DFT results

NbNF in #31 was studied in r²SCAN (remark: doubtful), where its lattice constant c equals 4.799 Å. Within SevenNet-l3i5 (machine-learned potential), NiRu$_5$Ge$_3$Si$_3$ in #44 (remark: without LO-TO splitting) is found to have a top optical phonon of 286 cm-1. magnesium titanium trioxide in #221 was studied in GGA-PBEsol, where its Poisson's ratio (Hill average) equals 0.297, its longitudinal speed of sound in a polycrystal equals 9.352 km/s, its transverse speed of sound in a polycrystal equals 5.026 km/s and its elastic Debye temperature equals 750.3 K. Experimentally, MgTiO3 (R-3) has a Debye temperature of 687 K (from elastic constants, from the density and sound velocities measured by Liebermann). Experimentally, MgTiO3 (ilmenite structure, R-3) has a longitudinal speed of sound of 8.38 km/s (polycrystal) and a transverse speed of sound of 4.49 km/s (polycrystal). Within GGA-PBE, NiMnTe$_2$ in #164 (remark: doubtful: it includes the strain energy of another functional's geometry) is found to have an energy of formation of -0.09 eV/atom. HgF2 in P42/mnm was studied in PBE+D3(BJ), where its volume equals 17.5 Å³/atom. In experiments on HgF2 (Fm-3m), the volume is 14.17 Å³/atom (diffraction). Cu2AlGaO4 in P-3m1 (-3% biaxial strain in the (0001) plane, other dimensions held) was studied in PW91, where its calculated smallest direct gap equals 2.186 eV. Sn$_8$AuCo in #21 was studied in GGA-PBEsol, where its calculated band gap equals 0.00 eV. Within r²SCAN, AlGa$_2$SbAs$_2$ in #8 is found to have a hole mass (harmonic mean over directions) of 0.149 m_e. Within GGA-PBE, HfPbO$_2$S in #123 (at 12 gigapascals) is found to have a volume of 16.2 Å³/atom. Within GGA-PBEsol, HfGeO4 in P2/c is found to have a mean electron mass of 0.55 m_e. orthorhombic dinickel silicide ((001)-plane biaxial strain: -3%) was studied in GGA-PBEsol, where its volume equals 10.3 Å³/atom. Experiment gives unstrained Ni2Si (Pnma) a volume of 10.92 Å³/atom (diffraction). CoFe$_4$ in #69 (-1% axial strain in the [010] direction) was studied in GGA-PBE, where its lattice constant a equals 2.852 Å, its lattice constant b equals 3.979 Å, its lattice constant c equals 20.14 Å, its density equals 8.202 g/cm³, its mean distance to the nearest neighbour equals 2.448 Å and its shortest distance from Co to its first shell of neighbours equals 2.448 Å. ordered Ga$_{0.5}$Al$_{0.5}$N in #10 was studied in PET-OMAD-S (machine-learned potential), where its energy relative to the Pm order equals 1.762 meV/atom. Within MACE-MPA-0 (machine-learned potential), PbMgCa$_2$Ge$_2$ in #115 is found to have a shear modulus (Hill average) of 6.83 GPa, a Young's modulus (Hill average) of 19.26 GPa, an elastic constant C11 of 44.14 GPa, an elastic constant C12 of 39.37 GPa, an elastic constant C13 of 19.97 GPa and an elastic constant C33 of 74.87 GPa. Within LDA, jacobsite (manganous ferrite) is found to have a largest spin moment on one atom of 3.888 μB. Experimentally, it has an ordered moment of 4.6 μB (spinel, for Mn, 4.2 K, tetrahedral A-site average, about 81% Mn, rest Fe, neutron diffraction). Within r²SCAN, InGa$_3$YN$_5$ in #44 is found to have a hole mass (harmonic mean over directions) of 0.541 m_e.